Calculated properties

orthorhombic VCu2KS4 [No. 40] was studied in DFT (r2SCAN), where its hole mass (along a) equals 1.3 m_e, its hole mass (along c) equals 1.3 m_e and its hole mass (along b) equals 3.5 m_e.
Within r²SCAN+rVV10, orthorhombic InScBa2Te5 [No. 36] is found to have a bulk modulus of 34 GPa.
monoclinic Ta5Te8 [No. 12] was studied in r²SCAN+rVV10, where its volume equals 25.6 Å³/atom.
cubic Ir3Cr [No. 221] was studied in DFT (r2SCAN), where its mean Bader charge (Cr) equals 1.14 e and its mean Bader charge (Ir) equals -0.38 e.
Within r²SCAN+rVV10, monoclinic C2H5FeN2O2S [No. 14] is found to have a volume of 11.2 Å³/atom. When it is measured, the volume is 11.78 Å³/atom (100 K, diffraction).
rhombohedral ReSrCl6 [No. 148] was studied in r²SCAN+rVV10, where its net moment equals 0.00 μB/atom.
Within DFT (r2SCAN), Y3Zn9In2 [Immm] is found to have a plasma frequency of 3.99 eV, a rms Fermi velocity of 5.61 ×10⁵ m/s, a resistivity times mean free path of 18.4 ×10⁻¹⁶ Ω m², a lowest plasma frequency of 3.15 eV, a highest plasma frequency of 4.81 eV and a resistivity times mean free path along best axis of 13.6 ×10⁻¹⁶ Ω m².
Fr2SnI6 [Fm-3m] was studied in r²SCAN+rVV10, where its nearest neighbours (Sn–I) equals 2.88 Å and its nearest neighbours (Fr–I) equals 4.13 Å.
monoclinic Rb3BS3 [No. 14] was studied in r²SCAN+rVV10, where its elastic constant (C46) equals 3.8 GPa.
Within DFT (r2SCAN), TaNbCrMn [P4mm] is found to have a mean Bader charge (Ta) of 0.49 e, a mean Bader charge (Nb) of 0.56 e, a mean Bader charge (Cr) of -0.31 e and a mean Bader charge (Mn) of -0.73 e.
Within DFT (r2SCAN), monoclinic Al9Rh3Hf2 [No. 15] is found to have a resistivity times mean free path along worst axis of 133 ×10⁻¹⁶ Ω m².
Co3(AsO4)2 [P21/c] was studied in r²SCAN+U, where its hole mass (at 8° from a) equals 3.2 m_e, its hole mass (at 8° from the normal to the ab plane) equals 6.3 m_e and its hole mass (along b) equals 20 m_e.
FeCm2SbO7 [Imma] was studied in r²SCAN+U, where its sizes of spin moments (with spin-orbit coupling, Fe) equals 4.03 μB and its sizes of spin moments (with spin-orbit coupling, Cm) equals 6.12 μB.
Within hybrid DFT (HSE06), Er3Cu3Sb4 [I-43d] (remark: 4f levels left out) is found to have a calculated least direct gap of 0.73 eV, a calculated band gap with spin-orbit coupling of 0.55 eV and a calculated least direct gap with spin-orbit coupling of 0.65 eV.
monoclinic LaBa2SbO6 [No. 12] was studied in DFT (r2SCAN), where its density equals 6.49 g/cm³.
Within DFT (r2SCAN), cubic Al2CoTa3C [No. 227] is found to have an absorption of a small sphere in water (400 to 700 nm) of 14 μm²/μm³ and an absorption of a small sphere in water (700 to 1350 nm) of 4.7 μm²/μm³.